Be2BO3F (R-3c): theory against experiment

Lattice constant a
- calculated, DFT-HSE06: 4.431 Å
- expt.: 4.443 Å (153 K, diffraction)

Volume
- calculated, AFQMC on the volume (with the RPA's size correction): 10.23 Å³/atom
- calculated, DFT-PBE: 10.42 Å³/atom
- calculated, DFT-r2SCAN: 10.13 Å³/atom
- expt.: 10.16 Å³/atom (153 K, diffraction)

Lattice constant c
- calculated, DFT-HSE06: 25.03 Å
- expt.: 24.956 Å (153 K, diffraction)